formula  symmetry  system  theory  remark  result  measured
Cu3In2AlO6  C2/m  (100) surface, 14.3 Å film  MACE-MPA-0+D3(BJ) (machine-learned potential)  -  surface energy 1.92 J/m²  -
2H-AsGa(10-10) slab  -  3.4 Å slab  HSE06@PBE  -  calculated smallest direct gap 2.660 eV  bulk AsGa (F-43m): band gap 1.42 eV (300 K, bulk)
tungsten sulfide (WS2)  P63/mmc  2D sheet, thickness of 2 layers  PBE+D3(BJ)  -  cleavage energy 0.58 J/m²  -
thorium palladium silicide (ThPd2Si2)  I4/mmm  (100) surface plane, 4.2 Å slab  r²SCAN  -  surface energy 1.68 J/m²  -
cementite-type PPd3(010) slab  -  11.1 Å slab  MACE-MPA-0 (machine-learned potential)  -  surface energy 1.22 J/m²  -
Pt-Ni compound PtNi2  P-3m1  -  GGA-PBEsol  -  magnetic moment 0.56 μB per atom  -
alpha-GeSe  Pnma  sheet, 2 layers  r²SCAN  -  ionization energy 4.70 eV  GeSe (orthorhombic (GeS-type, Pnma)): ionisation energy 5.47 eV (photoemission)
MoSSe  P-6m2  substitutional antimony impurity at the selenium site, doped at 1 in 8, biaxially strained by +2% in the (0001) plane  r2SCAN+rVV10  -  largest spin moment on one atom 0.131 μB  -
AlBNP  Cm  (010) surface, 7.7 Å film  GGA-PBE  -  calculated band gap 0.40 eV  -
rock-salt NY(001) slab  Fm-3m  14.7 Å slab  HSE06@PBE  -  electron affinity 2.64 eV  -
CsLaS2  R-3m  Hf substituting for La, 1 in 7  GGA-PBEsol  -  lattice constant a 4.197 Å; lattice constant c 23.78 Å; mean distance from the doped site to its 6 nearest neighbours 2.598 Å; change in volume per atom -4.085 %  -
lithium copper hydride (LiCuH2)  I-42d  (110) surface plane, 7.5 Å slab  GGA-PBE  -  surface energy 0.56 J/m²  -
copper oxide (CuO)  P42/mmc  (101) surface plane, 7.7 Å slab  GGA-PBE  -  work function 5.42 eV  CuO (C2/c): work function 5.34 eV (photoemission)
ordered Sn0.25Ge0.75S1.25Se0.75  Cm  -  GGA-PBEsol  doubtful  density of states within about 0.4 eV of the Fermi level 0.185 states/eV per atom  -
Fe2Se3O9  P63/m  -  rSCAN  not the ground state  largest spin moment on one atom 4.105 μB  -
Cu2Sb  P4/nmm  (100) surface, 6.1 Å film  PET-OMat-S (machine-learned potential)  -  surface energy 0.89 J/m²  -
Ru2CSi  P21  -  PET-MAD-S 1.6 (machine-learned potential)  -  formation energy 0.08 eV per atom  -
Ti2Ni2GeSi  P21/m  (010) surface, 7.3 Å film  GGA-PBEsol  -  density of states within about 0.2 eV of the Fermi level 1.029 states/eV per atom  -
scandium nitride (ScN)  Fm-3m  neutral nitrogen self-interstitial, supercell of 32 atoms  WC  doubtful  density of states within about 0.4 eV of the Fermi level 0.141 states/eV per atom  -
AlGa2As3  I-4m2  neutral Ga vacancy, 54-atom cell  GGA-PBE  doubtful: the moment doesn't fit the electron count, so bands are partly filled on this k-mesh  net spin moment of the cell 1.25 μB; largest spin moment on one atom 0.103 μB  -
ScAl3  P4/mmm  Ge substituting for Al (site 1 of 2), under -1.5% of biaxial strain in the (001) plane, 16.7% Ge  RPBE  -  density of states within about 0.4 eV of the Fermi level 0.426 states/eV per atom  -
cesium lead oxide (Cs2PbO3)  Cmcm  substitutional nitrogen impurity at the oxygen site (3-fold site), 8.33% N-doped  GGA-PBEsol  -  calculated widest gap near the Fermi level 0.379 eV; calculated gap between filled and empty levels 0.358 eV  -
hafnium rhenium silicide (HfReSi)  P31m  -  optB88-vdW  -  density of states within about 0.4 eV of the Fermi level 0.284 states/eV per atom  -
Hf7TiC4N4  Pmm2  Mo substituting for Hf (site 5 of 5), 1 in 14  WC  doubtful: it includes the strain energy of another functional's geometry  substitution energy 3.13 eV  -